DFT results

cubic Ti2Ni in Fd-3m (+1.2% uniaxial strain along [001]) was studied in r2SCAN meta-GGA, where its density of electronic states g(E) within roughly 0.4 eV on either side of the Fermi level equals 1.303 states/eV per atom.
Within DFT (PBE), orthorhombic Hf5TaN6 in Amm2 (-0.8% biaxial strain in the (001) plane) is found to have an atomic volume of 11 Å³ per atom.
Within PET-MAD-S 1.6+D3(BJ) (machine-learned potential), orthorhombic ordered Sc0.75Ga0.25N in Cmmm is found to have a wavenumber of the lowest-lying optical phonon at the Brillouin zone centre (negative if imaginary) of 84.45 cm-1.
Within GW (G₀W₀@PBE), cubic scandium fluoride in Pm-3m is found to have a theoretical band-gap energy of 10.9 eV.
rhombohedral LuInGa2O6 in R3 was studied in MACE-MPA-0 (machine-learned potential), where its atomic volume equals 12 Å³ per atom.
Within DFT (PBEsol), orthorhombic Sn3Se2Te in Immm (remark: doubtful: it includes the strain energy of another functional's geometry) is found to have an E_f of -0.4 eV/atom.
Within DFT (PBE), tetragonal BaPbHf2O6 in P4/mmm is found to have a theoretical direct gap Eg,dir of 3.608 eV.
Within DFT-LDA, rock salt yttrium nitride in Fm-3m (-0.8% biaxial strain in the (001) plane) is found to have a strain-induced change in total energy of 2.349 meV/atom and a mean in-plane stress (negative in compression) of -3.467 GPa.
Within MACE-MPA-0 (machine-learned potential), rhombohedral CdZnSSe in R3m is found to have an E_f of -0.7 eV/atom.
trigonal Mo2SSe2Te in P3m1 (P3m1 order with 4% unlike pairs) was studied in MACE-MPA-0+D3(BJ) (machine-learned potential), where its total energy with respect to the P3m1 configuration with 31% unlike-atom pairs equals 0.290 meV/atom.
tetragonal ZrWO5 in I4mm was studied in DFT (PBEsol) (remark: doubtful: it includes the strain energy of another functional's geometry), where its E_f equals -2.6 eV/atom.
orthorhombic Ag3NbSe4 in Ima2 was studied in DFT (PBE) (remark: doubtful: it includes the strain energy of another functional's geometry), where its E_f equals -0.2 eV/atom.
tetragonal ordered Co2Sb0.75As0.25 in P4mm was studied in SevenNet-l3i5 (machine-learned potential), where its E_f equals 0.0 eV/atom.
orthorhombic Ti2N2Se in Cmc21 was studied in DFT (PBEsol), where its theoretical direct gap Eg,dir equals 0.933 eV.
tetragonal Pb2HfTiO6 in I4/m (+1.6% biaxial strain in the (001) plane) was studied in DFT (PBEsol), where its atomic volume equals 13 Å³ per atom.
Within PBE+D3(BJ), trigonal LiZr3Se6 in P-3m1 is found to have a crystallographic density Dx of 5.655 g/cm^3, an average nearest-neighbor distance of 2.669 Å, a lattice parameter a of 3.709 Å, a unit cell dimension c of 18.59 Å and a mean Zr-site bond distance (CN = 6) of 2.696 Å.
TiNiAl2 in I4/mmm was studied in r2SCAN meta-GGA, where its density of electronic states g(E) within roughly 0.2 eV on either side of the Fermi level equals 0.639 states/eV per atom, its mean Fermi velocity ⟨vF⟩ equals 3.189 10⁵ m/s, its spin polarisation of the electronic states near the Fermi level equals 47.79 % and its maximum atom-resolved spin moment equals 1.183 Bohr magnetons.
Within PET-OMat-S (machine-learned potential), tetragonal WIrO6 in P4/mmm (-1.2% uniaxial strain along [001]) is found to have a strain-induced change in total energy of 4.213 meV/atom and a uniaxial stress σ (positive in tension) of -6.957 GPa.
orthorhombic TiW in Cmmm (-1.5% uniaxial strain along [010]) was studied in EAM (force field), where its wavenumber of the lowest-lying optical phonon at the Brillouin zone centre (negative if imaginary) equals 108.6 cm-1.
monoclinic Sr2BiTaO6 in P21/c was studied in r2SCAN meta-GGA, where its crystallographic density Dx equals 7.357 g/cm^3, its average nearest-neighbor distance equals 2.141 Å, its lattice parameter a equals 8.808 Å, its lattice constant b equals 5.711 Å, its unit cell dimension c equals 5.933 Å and its angle between the a and c axes of the conventional cell equals 90.54 degrees.
hexagonal Mn3Sn in P63/mmc (+1% biaxial strain in the (0001) plane) was studied in DFT (PBEsol), where its total magnetic moment per atom equals 1.3 μ_B/atom.
Within PBE+D3(BJ), CdCl2 in R-3m (+2% biaxial strain in the (0001) plane) (remark: doubtful) is found to have an optical anisotropy Δn (ne − no) of -0.175.
When unstrained LiZnP (F-43m) is measured, the volume is 16.08 Å³/atom (diffraction). cubic lithium zinc phosphide in F-43m (+0.75% uniaxial strain along [110]) was studied in SCAN, where its atomic volume equals 15 Å³ per atom.
In experiments on GeS2 (I-42d), a = 5.48, c = 9.143 Å (diffraction). In experiments on GeS2 (orthorhombic, Fdd2), the density is 2.94 g/cm³ (single crystal). tetragonal GeS2 in I-42d was studied in DFT (PBEsol), where its lattice parameter a equals 5.569 Å, its unit cell dimension c equals 9.037 Å, its crystallographic density Dx equals 3.240 g/cm^3, its average nearest-neighbor distance equals 2.236 Å, its minimum first-shell coordination distance d_min of S equals 2.236 Å and its distance from S to its farthest first-shell neighbor equals 2.236 Å.
InGa3N3As in Cm was studied in DFT-LDA (remark: without LO-TO splitting), where its top zone-centre optical mode equals 608 cm-1.
trigonal Cs4IrPtF12 in P-3m1 was studied in r2SCAN meta-GGA, where its maximum atom-resolved spin moment equals 0.534 Bohr magnetons.
Experiment gives Ni3Fe (Pm-3m) a = 3.552 Å (ordered Cu3Au type). Within DFT (PBEsol), L12 Ni3Fe is found to have a lattice parameter a of 3.488 Å, a crystallographic density Dx of 9.072 g/cm^3 and an average nearest-neighbor distance of 2.467 Å.
tetragonal RhCuAl2 in P4mm (+1% biaxial strain in the (001) plane) was studied in DFT (PBE), where its atomic volume equals 14 Å³ per atom.
Within PET-OMat-S (machine-learned potential), MgZn3O4 in Pm (Pm order with 38% unlike pairs) is found to have an atomic volume of 12 Å³ per atom.
Within PET-OMat-S (machine-learned potential), triclinic Ag2CdGeSe4 in P1 is found to have an atomic volume of 27 Å³ per atom.
trigonal Ag2AuBr3 in P-3m1 was studied in PW91 (remark: doubtful), where its density of electronic states g(E) within roughly 0.2 eV on either side of the Fermi level equals 0.038 states/eV per atom.
Within MACE-MPA-0 (machine-learned potential), rhombohedral MgMnSSe in R3m (remark: not the ground state) is found to have an E_f of -0.9 eV/atom.